First-principles data

formula	space group	case	experiment	theory	remark	result
BeSnPAs	Cc	-	-	DFT (PBEsol)	-	shear modulus (Hill average) 46.87 GPa; Young's modulus (Hill average) 115.7 GPa; Poisson's ratio (Hill average) 0.234; longitudinal speed of sound in a polycrystal 5.361 km/s; transverse speed of sound in a polycrystal 3.160 km/s
hexagonal Lu2AsTe	P-6m2	-	-	PET-OMAD-S (machine-learned potential)	-	shear modulus (Hill average) 26.40 GPa; Young's modulus (Hill average) 69.01 GPa; highest zone-centre vibration of the computed cell 178.8 cm⁻¹; energy relative to the P63/mmc order 69.09 meV/atom; Poisson's ratio (Hill average) 0.307; longitudinal speed of sound in a polycrystal 3.211 km/s
orthorhombic ZnCd2S2Se	Imm2	-	-	DFT (r2SCAN)	-	volume 24 Å³ per atom
monoclinic InZn2LaMg	C2	-	-	DFT (r2SCAN)	doubtful: it includes the strain energy of another functional's geometry	formation energy -0.4 eV per atom
N2SeS2O2	C2/c	-	-	r2SCAN+D3(BJ)	-	mean electron effective mass 2.73 electron masses
Ca3Mn2N4	C2/m	no spin	-	DFT (PBEsol)	-	density of states within about 0.4 eV of the Fermi level 0.514 states/eV per atom; energy relative to the ferromagnetic start 3.78 meV per Mn atom
Co3AgCu3	I4mm	-	-	EAM (force field)	-	volume 13 Å³ per atom
trigonal HfLaPO6	P312	-	-	DFT (r2SCAN)	-	bulk modulus 166 GPa
double perovskite ReMgSr2O6	-	-	-	DFT (PBEsol)	-	calculated band gap 0.0 eV
Sc2Te3	Fddd	-	-	DFT (PBEsol)	-	calculated band gap 0.0 eV
Cu7Ag	Fm-3m	-	-	PET-OMAD-S (machine-learned potential)	-	bulk modulus 148 GPa
tetragonal Cu3Au4	I4/mmm	-	-	optPBE-vdW	-	density of states within about 0.2 eV of the Fermi level 0.300 states/eV per atom
C6H12N3OP	R3m	at 2 GPa	C6H12N3OP (R3m) at ambient pressure: volume 7.89 Å³/atom (diffraction)	PET-OMat-S+D3(BJ) (machine-learned potential)	-	volume 7 Å³ per atom
rhombohedral CrTa3Zr2	R-3m	-	-	rMS-RPBEl	-	density of states within about 0.2 eV of the Fermi level 1.440 states/eV per atom
AgCuIn2S4	P1	-	-	HSEsol	-	calculated band gap 0.5 eV
FrCsAu6Se4	C2/m	+2.4% biaxial strain in the (010) plane	-	hybrid DFT (HSE06)	-	calculated smallest direct gap 2.936 eV; energy relative to the unstrained cell 1.458 meV/atom; mean in-plane stress, positive in tension 0.221 GPa
orthorhombic Ta13Cu3	Amm2	in the Cu3Mo13 lattice	-	HISS	-	calculated band gap 0.0 eV
cubic Pt3NiSi8	Pm-3m	-	-	DFT (PBEsol)	doubtful: two programs disagree under PBEsol	refractive index at 193 nm 1.961
tetragonal Pd4MnTi3	P4/mmm	under biaxial strain of -1.6% in the (001) plane	-	DFT (r2SCAN)	-	lattice constant a 3.058 Å; lattice constant c 12.55 Å; density 8.832 g/cm³; mean distance to the nearest neighbour 2.611 Å; shortest distance from Pd to its first shell of neighbours 2.620 Å; longest distance from Pd to its first shell of neighbours 3.362 Å
cubic AlCo2Si	Fm-3m	ferromagnetic configuration	-	rVV10	-	formation energy -0.5 eV per atom
FeIn2S4	I-4	-0.5% biaxial strain in the (110) plane	-	DFT (PBEsol)	-	density of states within about 0.2 eV of the Fermi level 0.522 states/eV per atom; spin polarisation near the Fermi level -99.99 %; largest spin moment on one atom 3.170 μB; energy relative to the unstrained cell 0.309 meV/atom; mean in-plane stress, positive in tension -0.361 GPa
NiAs-type SnPt	-	-	volume 19.78 Å³/atom (diffraction)	hybrid DFT (HSE06)	-	volume 20 Å³ per atom
hexagonal MgNb4C2As	P-6m2	-	-	BEEF-vdW	-	density of states within about 0.2 eV of the Fermi level 0.396 states/eV per atom
tetragonal Pt5Co3	P4/mmm	-	-	HSE12s	-	net magnetic moment 1.0 μB per atom